Calculated properties

- In7P6Sb (R3m, #160): DFT (r2SCAN) V/N 27.0 Å^3/atom
- Ag4SbBi (F-43m): DFT (PBEsol) frequency of the lowest Γ-point optical mode (negative values denote imaginary frequencies) 17.23 1/cm
- Be3Hg2S3Te2 (I-4m2, #119): PET-MAD-S 1.6 (machine-learned potential) V/N 21.7 Å^3/atom
- Ca2SiO4 (I4/mmm), at 16 GPa: DD-RSH-CAM computed VBM–CBM gap 7.95 eV
- C10H14FeN4O12 (P-1, #2): DFT (LDA) net spin moment 0.10 Bohr magnetons per atom
- xenon (Xe) (Fm-3m, #225): HSE06+BSE lowest optically allowed excitonic transition energy 5.859 eV
- Ta4TiFe (C2/m, #12): DFT (PBEsol) D(E) averaged from about 0.2 eV below to about 0.2 eV above E_F 1.071 states/eV per atom, largest atomic spin magnetic moment 0.272 Bohr magnetons
- Hg5ZnS4TeSe (Pm, #6): Stillinger-Weber (force field) (remark: without LO-TO splitting) top zone-centre optical mode 413 1/cm
- MoSTe (P63mc): r2SCAN+rVV10 V/N 21.4 Å^3/atom
- MnCo3Al2 (P-3m1): PET-OMat-S (machine-learned potential) (remark: without LO-TO splitting) top zone-centre optical mode 357 1/cm
- SnBi4S7 (Cm, #8), uniaxial [100] strain of -1.5%: DFT (r2SCAN) conduction-band effective mass 0.26 m_e
- Fe5Pt2 (C2/m, #12): DFT (PBEsol) mean bond length between the Pt site and its 8 nearest neighbours 2.625 Å
- elemental silicon-III, uniaxial [110] strain of +1.5%: TM computed VBM–CBM gap 0.00 eV [observed: unstrained Si (Ia-3): band gap = 0.03 eV (far-infrared transmission)]
- Sn3HfSSe7 (Cm, #8): r2SCAN+rVV10 (remark: doubtful: the cell may not be fully relaxed) smallest first-neighbour distance of tin 2.677 Å, d_max from Sn to its first coordination shell 2.776 Å
- Ti3Te4 (C2/m): DFT (r2SCAN) (remark: doubtful: it includes the strain energy of another functional's geometry) formation energy -0.82 eV per atom
- FePt3Ni8 (P2/m, #10), +3% equibiaxial strain in (100): EAM (force field) E_strain 12.93 meV atom⁻¹, mean biaxial stress (tension positive) 5.382 GPa
- Lu3CuO6 (P-1, #2): r2SCAN+D3(BJ) (remark: doubtful: it includes the strain energy of another functional's geometry) formation energy -3.11 eV per atom
- dibismuth tritelluride (Bi2Te3) (I41md, #109): DFT (PBEsol) V/N 36.1 Å^3/atom [observed: Bi2Te3 (R-3m): volume = 33.95 Å³/atom (diffraction)]
- CrPb2 (P6222): hybrid DFT (HSE06) net spin moment 1.55 Bohr magnetons per atom
- NaAs4N3O6 (P6/mmm): HSE06+D3(BJ) strong-absorption onset (α = 10 μm⁻¹) 4.992 eV, spectral reflectance at 589 nm 10.06 %, refractive index at a wavelength of 589 nm 1.929, 589 nm extinction coefficient 0.000, refractive index at a wavelength of 193 nm 2.377, 193 nm extinction coefficient 0.917
- Zr6O3N (R3): optPBE-vdW D(E) averaged from about 0.4 eV below to about 0.4 eV above E_F 0.414 states/eV per atom
- Ba2UP2O10 (C2/m): DFT (r2SCAN) computed smallest direct gap 2.523 eV
- YCu2Bi2Te2O4 (I4/mmm): SevenNet-l3i5 (machine-learned potential) (remark: doubtful: it includes the strain energy of another functional's geometry) formation energy -1.35 eV per atom
- Ga2Se2Te (I41md): MACE-MPA-0 (machine-learned potential) V/N 30.0 Å^3/atom [observed: volume = 28.26 Å³/atom (diffraction)]